Computed values

According to r2SCAN, AuCTi2 MAX phase has a V/N of 13.8 Å³ per atom.
At the LDA level, BCTi2 (C2/m) shows a V/N of 10.3 Å³ per atom.
At the r2SCAN level, Mn2FeRh4Sb (Pmmn) shows a V/N of 14.6 Å³ per atom.
According to r2SCAN, Na7Bi3Nb4O21 (R3) has a V/N of 13.5 Å³ per atom.
At the r²SCAN+rVV10 level, ordered ZnIn0.5Ga0.5AlSnN4 (Pc) shows a V/N of 12.5 Å³ per atom.
According to r2SCAN, Nb2PtSe6 (P-3m1) has a V/N of 23.8 Å³ per atom.
At the HSE06 level, cadmium cyanamide (R-3m) shows a V/N of 13.3 Å³ per atom. As measured, it has a volume of 13.10 Å³/atom (diffraction).
At the r2SCAN level, As4Zr5 (P6_3/mcm) shows a V/N of 18.9 Å³ per atom.
At the r2SCAN level, Ag5O8V2 (P1) shows a V/N of 15.0 Å³ per atom.
At the r²SCAN+rVV10 level, Bi20Cu12KO24Se10Y2 (P4mm) shows a V/N of 18.0 Å³ per atom.
At the r2SCAN level, TmAl26B54 (P6/mmm) shows a V/N of 8.6 Å³ per atom.
According to r²SCAN+D4, LiC6H4O3N·H2O (P2_1/c) has a V/N of 9.4 Å³ per atom. When it is measured, the volume is 9.57 Å³/atom (130 K, diffraction).